Calculated properties

compound; space group; case; measured; method; calculated band gap [eV]
3R-silver aluminate; -; -; optical gap = 3.6 eV (powder, diffuse reflectance); WC; 1.47
triclinic C2H7N3O2; P-1, #2; -; -; HSEsol; 5.12
Hf2NbTe6; P-31c; -; -; HSE06+D3(BJ); 0.00
CaInI3; P21/m; -; -; HSE06; 3.37
orthorhombic Ga2Al4AsSb5; Pmm2, #25; -; -; SCAN; 0.72
InGaAl2N3P; Imm2; -; -; HSE06; 0.45
tetragonal NiAu3In; I4mm, #107; at 10 GPa; -; r²SCAN; 0.00
α-SnSe; Pnma; +2.25% shear strain between [010] and [001]; unstrained SnSe (Pnma): band gap = 0.88 eV (polycrystal, 95% dense, UV-Vis-NIR reflectance); HSE06; 1.10
DyLi2Pb; Fm-3m; -; -; HSE06; 0.00
cubic IrSbTe; P213, #198; -; -; HSE06; 1.25
monoclinic Ti5In2; C2/m, #12; -1% uniaxial strain along [001]; -; rMS-RPBEl; 0.00
AlAsSSe3; P1; +0.8% uniaxial strain along [010]; -; GW (G0W0@r²SCAN); 2.48
chalcopyrite BeGeN2; -; -; BeGeN2 (Pmc21): band gap = 4.9 eV (powder, diffuse reflectance); PBEsol; 3.12
orthorhombic Ni4VSi3; Cmm2, #35; -; -; HSE06; 0.00
ScAl3N4; P-43m; -; -; M06-HF; 9.95
HfO2; Pbcn; +1.5% uniaxial strain along [001]; unstrained HfO2 (phase not stated): band gap = 5.9 eV; GW (G0W0@r²SCAN); 6.68